r²SCAN gives tetragonal CsKRb2Mg4P4 (I4mm) ((100) biaxial strain, ε = +1%) a calculated smallest direct gap of 2.023 eV. GGA-PBEsol predicts that monoclinic AgGeTaO5 (C2/c) has a calculated smallest direct gap of 2.139 eV. TASK gives orthorhombic CdHgZnTe3 (Pmm2) a calculated smallest direct gap of 1.196 eV. DD-r2SCANH gives trigonal ScAl3N4 (P3m1) ((0001) biaxial strain, ε = -1%) a calculated smallest direct gap of 4.737 eV. evGW0@r2SCAN predicts that tetragonal MgAl2Se4 (I-4) has a calculated smallest direct gap of 4.448 eV. DFT-LDA gives tetragonal SrCaZr2N4 (P4mm) a calculated smallest direct gap of 1.242 eV. mBJ gives orthorhombic LaSbS2F2 (Pmn2_1) ((001) biaxial strain, ε = +1.5%) a calculated smallest direct gap of 2.424 eV. r2SCAN+rVV10 gives tetragonal AgAlSnTe4 (I-4) a calculated smallest direct gap of 1.212 eV. HSE predicts that monoclinic BaBiO3 (C2/m) has a calculated smallest direct gap of 2.025 eV. GGA-PBEsol predicts that orthorhombic Ga3AlAs2Sb2 (Pmm2) (remark: doubtful: the gap is so narrow that the bands may be crossed or inverted) has a calculated smallest direct gap of 0.070 eV. SCAN0 predicts that hexagonal Mg3BN3 (P6_3/mmc) (at p = 12 GPa) has a calculated smallest direct gap of 3.647 eV. HSE predicts that KNaMg2Ge4O10F2 (C2/m) has a calculated smallest direct gap of 5.370 eV. GGA-PBEsol predicts that NiAs-type MgTe (under +4.5% shear between [1-100] and [11-20]) has a calculated smallest direct gap of 1.953 eV. Experimentally, unstrained MgTe (F-43m) has a band gap of 3.67 eV (2 K). HISS predicts that AlB5Sb5As (Pm) has a calculated smallest direct gap of 1.392 eV and a hole mass (harmonic mean over directions) of 0.228 m_e. r²SCAN gives monoclinic MgLa2TiO6 (C2/m) a calculated smallest direct gap of 3.813 eV. TASK gives rhombohedral Mg3Ta2O8 (R-3m) a calculated smallest direct gap of 6.349 eV.